{"formula": "triclinic BiHf7O16", "sg": "P1, #1", "xc": "hybrid DFT (HSE06)", "calculated band-gap energy (incl. SOC) [eV]": 1.38}
{"formula": "monoclinic ordered Sn0.1Ge0.9", "sg": "P2/c, #13", "xc": "hybrid DFT (HSE06)", "calculated E_g^dir [eV]": 0.52, "calculated band-gap energy (incl. SOC) [eV]": 0.38, "measured": "Sn0.1Ge0.9 (alloy, Fd-3m): smallest direct gap 0.53 eV (film, 59 nm, 82 K, photovoltage spectroscopy)"}
{"formula": "tetragonal Pt2Ge (001)", "sg": "I4/mmm, #139", "xc": "DFT (r2SCAN)", "surface energy [J/m2]": 1.20}
{"formula": "hexagonal Y2AuAlO5", "sg": "P-6m2, #187", "xc": "DFT (r2SCAN)", "modulus of rigidity (G) [GPa]": 36, "Young's modulus (Y) [GPa]": 100}
{"formula": "α-lead dioxide", "xc": "DFT (r2SCAN)", "magnetic moment per atom [Bohr magnetons per atom]": 0.00}
{"formula": "Mo3GaSi5", "sg": "I4mm", "xc": "DFT (r2SCAN)", "density ρ [g/cm^3]": 6.72, "energy relative to competing phases [meV/atom]": 42, "E_coh [eV/atom]": 5.16, "density of states at the Fermi energy [per eV per atom]": 0.32}
{"formula": "tetragonal Ta3Ir4Al2Sb3 (001)", "sg": "P-42m, #111", "xc": "r²SCAN+rVV10", "surface energy [J/m2]": 2.32}
{"formula": "tetragonal Mo3B2", "sg": "P4/mbm, #127", "xc": "DFT (r2SCAN)", "atomic volume [Å³/atom]": 11.4}
{"formula": "monoclinic W2Ni7Pd", "sg": "C2/m, #12", "xc": "DFT (r2SCAN)", "bulk modulus [GPa]": 255}
{"formula": "monoclinic Rb2CaHgF6", "sg": "P2_1/m, #11", "xc": "DFT (r2SCAN)", "magnetic moment per atom [Bohr magnetons per atom]": 0.00}
{"formula": "orthorhombic YPtGe (100)", "sg": "Pnma, #62", "xc": "DFT (r2SCAN)", "surface energy [J/m2]": 1.53}
{"formula": "monoclinic ordered IrAs0.5P1.5", "sg": "P2_1, #4", "xc": "r²SCAN+rVV10", "density ρ [g/cm^3]": 9.70, "E_coh [eV/atom]": 5.57}